Simulation summary

Formula	Symmetry	Theory	Remark	Volume per atom [A^3/atom]	experimental value
triclinic TeSe5	No. 1	PBE	-	30.4	-
InGaPAs	Cm	WC	-	24.6	-
3R-WS2	R3m	rev-vdW-DF2	-	18.1	volume 17.74 Å³/atom (diffraction)
orthorhombic ordered Cd0.6Zn0.4Se0.2Te0.8	No. 22	Stillinger-Weber (force field)	-	30.4	-
trigonal Ta2NbC3	No. 164	SevenNet-0 (machine-learned potential)	-	11.3	-
cubic CaB6	No. 221	r²SCAN	-	10.1	volume 10.17 Å³/atom (diffraction)
orthorhombic TiCrO4	No. 31	PBEsol	-	10.7	-
rhombohedral LaYI6	No. 146	SevenNet-l3i5+D3(BJ) (machine-learned potential)	-	42.6	-
cubic Sn3N4	No. 220	r²SCAN	-	14.9	-
Ruddlesden-Popper Ba2PbO4	No. 139	r2SCAN+D3(BJ)	-	17.6	volume 17.53 Å³/atom (diffraction)
cubic ordered K0.5Na0.5	No. 221	PBEsol	-	51.9	-
monoclinic CdIn2	No. 12	PET-OMAD-S (machine-learned potential)	doubtful: it relaxed to a cell whose proportions differ from the given one's by over 8%	24.2	-